Computed values

ScWN3 (R3c, no. 161)
functional: r²SCAN
net spin moment: 0.0 μB/atom

Hg3TeI4 (Cc)
functional: r²SCAN+rVV10
net spin moment: 0.0 μB/atom

Li4RhH5 (I4/m, no. 87)
functional: r²SCAN
net spin moment: 0.0 μB/atom

orthorhombic antiperovskite Ba3GeO
functional: r²SCAN
net spin moment: 0.0 μB/atom

BaYbMg3F10 (P21/c, no. 14)
functional: r²SCAN
net spin moment: 0.0 μB/atom

Ti7MoN8 (Fm-3m)
functional: r²SCAN
net spin moment: 0.0 μB/atom

TlAuSe2 (I-42d, no. 122)
functional: r²SCAN+rVV10
net spin moment: 0.0 μB/atom

LuPd2Ag2 (Cmmm)
functional: r²SCAN
net spin moment: 0.0 μB/atom

LuHf3NiIr3Bi4 (R3m, no. 160)
functional: r²SCAN+rVV10
net spin moment: 0.0 μB/atom

2H-CuFeO2 (P63/mmc, no. 194)
functional: r²SCAN+U
net spin moment: 0.0 μB/atom
experiment: CuFeO2 (delafossite, rhombohedral, R-3m): saturation moment per atom = 1.25 μB (powder, in a saturating field, 8 K, pulsed-field magnetization)

Rb8In27Sb19 (P-4, no. 81)
functional: r²SCAN+rVV10
net spin moment: 0.0 μB/atom

Al10As4S9 (P63, no. 173)
functional: r²SCAN+rVV10
net spin moment: 0.0 μB/atom

Sr3LaAl3O9 (R3c)
functional: HSE06
net spin moment: 0.0 μB/atom

baddeleyite-type TiO2
functional: r²SCAN
net spin moment: 0.0 μB/atom

Y2Bi2O7 (P21)
functional: r²SCAN
net spin moment: 0.0 μB/atom

ordered W0.5Mo0.5SeS (Pmma, no. 51)
functional: HSE06+D3
net spin moment: 0.0 μB/atom

Ba4GaSb3O12 (I41/amd, no. 141)
functional: r²SCAN+rVV10
net spin moment: 0.0 μB/atom

double perovskite Ca2ScNbO6
functional: r²SCAN
net spin moment: 0.0 μB/atom

Nb2CAs MAX phase
functional: r²SCAN
net spin moment: 0.0 μB/atom

Pt2Ag (P63/mmc, no. 194)
functional: r²SCAN
net spin moment: 0.0 μB/atom

Hf4Al4C7 (P-3m1, no. 164)
functional: r²SCAN
net spin moment: 0.0 μB/atom

NaCaFe6Ti7TaO24 (R3, no. 146)
functional: r²SCAN+U
remark: the magnetic order is undecided
net spin moment: 0.0 μB/atom

CsCuGeSe3 (Fddd, no. 70)
functional: HSE06
net spin moment: 0.0 μB/atom

ZnBeS2 (Pmc21, no. 26)
functional: r²SCAN
net spin moment: 0.0 μB/atom